DFT results

indium (Im-3m, No. 229); PBEsol; density of states N(E) averaged over approximately EF ± 0.4 eV: 0.456 states/eV per atom; intraband plasma frequency ωp (isotropic average): 10.66 eV; (ρλ)_avg over directions: 6.861 10⁻¹⁶ Ω m²; vs measured: In (I4/mmm): plasma energy 10.9 eV (unrestricted Drude plus two-Lorentz fit)
La₄Y₄Bi₃Sb (I4mm, No. 107); r2SCAN; density of states N(E) averaged over approximately EF ± 0.4 eV: 0.890 states/eV per atom; ω_max(Γ) of the simulation cell: 177.3 cm-1; ΔH_mix relative to LaYBi (P4/nmm) and LaYSb (P4/nmm): 1.096 meV atom⁻¹
SnAs₃ (Pmm2, No. 25); PBEsol; density of states N(E) averaged over approximately EF ± 0.4 eV: 0.407 states/eV per atom; ω_max(Γ) of the simulation cell: 193.9 cm-1
Sn₃Pb₂Si₃ (Amm2, No. 38); r2SCAN; density of states N(E) averaged over approximately EF ± 0.4 eV: 0.144 states/eV per atom; ω_max(Γ) of the simulation cell: 383.5 cm-1